Simulation summary

stannite Cu2CdGeSe4 (I-42m) | r2SCAN (remark: without LO-TO splitting) | maximum zone-center phonon frequency (no LO-TO splitting): 264 cm^-1 [observed: Cu2CdGeSe4 (Pmn21): highest zone-centre phonon 277 cm⁻¹ (powder, 295 K, micro-Raman)]
Ru2CoAl3 (No. 123) | PET-OMat-S (machine-learned potential) (remark: without LO-TO splitting) | maximum zone-center phonon frequency (no LO-TO splitting): 361 cm^-1
MoPt3Al2 (No. 123), using the MoRu3Al2 cell parameters | HSE06 (remark: without LO-TO splitting) | maximum zone-center phonon frequency (no LO-TO splitting): 385 cm^-1
Mg2Sc6N (No. 225) | PBEsol (remark: without LO-TO splitting) | maximum zone-center phonon frequency (no LO-TO splitting): 415 cm^-1
Mg3ZnSeTe3 (No. 8), under biaxial strain of -1.5% in the (100) plane | HSE06 (remark: without LO-TO splitting) | maximum zone-center phonon frequency (no LO-TO splitting): 294 cm^-1
cubic zinc telluride, uniaxially strained by +1.6% along [111] | r2SCAN (remark: without LO-TO splitting) | maximum zone-center phonon frequency (no LO-TO splitting): 175 cm^-1 [observed: unstrained ZnTe (zinc blende, F-43m): highest zone-centre phonon 177 cm⁻¹ (single crystal, 300 K, off-resonance Raman)]
Sn2Pb3Si3 (No. 35), under biaxial strain of -0.5% in the (001) plane | r2SCAN (remark: without LO-TO splitting) | maximum zone-center phonon frequency (no LO-TO splitting): 372 cm^-1
Be2Zn3CdSe2Te4 (No. 5), +2% [100] uniaxial strain, lateral dimensions fixed | PET-OMat-S (machine-learned potential) (remark: without LO-TO splitting) | maximum zone-center phonon frequency (no LO-TO splitting): 440 cm^-1
LuScGe2O7 (No. 5) | SevenNet-0+D3(BJ) (machine-learned potential) (remark: without LO-TO splitting) | maximum zone-center phonon frequency (no LO-TO splitting): 901 cm^-1
half-Heusler TiCoAs (F-43m), at 12 GPa | r2SCAN (remark: without LO-TO splitting) | maximum zone-center phonon frequency (no LO-TO splitting): 324 cm^-1
ZrGe (Cmcm), +1.5% biaxial strain in the (001) plane | r2SCAN (remark: without LO-TO splitting) | maximum zone-center phonon frequency (no LO-TO splitting): 246 cm^-1
silica (SiO2) (No. 5), uniaxially strained by +0.75% along [100] | PBEsol (remark: without LO-TO splitting) | maximum zone-center phonon frequency (no LO-TO splitting): 1171 cm^-1 [observed: unstrained SiO2 (P42/mnm): highest zone-centre phonon 966.2 cm⁻¹ (Raman)]
CGe2Si5 (P3m1), +0.75% shear strain between [11-20] and [1-100] | r2SCAN (remark: without LO-TO splitting) | maximum zone-center phonon frequency (no LO-TO splitting): 636 cm^-1
Pt7Ni2 (P-31m), at 2.5 GPa | PET-OMat-S (machine-learned potential) (remark: without LO-TO splitting) | maximum zone-center phonon frequency (no LO-TO splitting): 208 cm^-1
KAgF2 (R-3m) | r2SCAN (remark: without LO-TO splitting) | maximum zone-center phonon frequency (no LO-TO splitting): 473 cm^-1
Ti2PdN (No. 160) | PET-OMAD-S (machine-learned potential) (remark: without LO-TO splitting) | maximum zone-center phonon frequency (no LO-TO splitting): 632 cm^-1
fergusonite lutetium niobate | r2SCAN (remark: without LO-TO splitting) | maximum zone-center phonon frequency (no LO-TO splitting): 812 cm^-1
InGa3AlN5 (No. 160), under biaxial strain of +1.6% in the (0001) plane | GFN1-xTB (tight binding) (remark: without LO-TO splitting) | maximum zone-center phonon frequency (no LO-TO splitting): 516 cm^-1
MgHg4STe4 (No. 119), under biaxial strain of -1.5% in the (001) plane | N12 (remark: without LO-TO splitting) | maximum zone-center phonon frequency (no LO-TO splitting): 260 cm^-1
TiIrCo4 (No. 216) | PBEsol (remark: without LO-TO splitting) | maximum zone-center phonon frequency (no LO-TO splitting): 409 cm^-1
WSTe (No. 160), under biaxial strain of -1% in the (0001) plane | SevenNet-0+D3(BJ) (machine-learned potential) (remark: without LO-TO splitting) | maximum zone-center phonon frequency (no LO-TO splitting): 361 cm^-1
Ta2Si (I4/mcm) | PET-OMAD-S (machine-learned potential) (remark: without LO-TO splitting) | maximum zone-center phonon frequency (no LO-TO splitting): 408 cm^-1
MoRu3Si2 (No. 123) | SG4 (remark: without LO-TO splitting) | maximum zone-center phonon frequency (no LO-TO splitting): 432 cm^-1
Cu5InAl4 (P4/mmm) | PBEsol (remark: without LO-TO splitting) | maximum zone-center phonon frequency (no LO-TO splitting): 307 cm^-1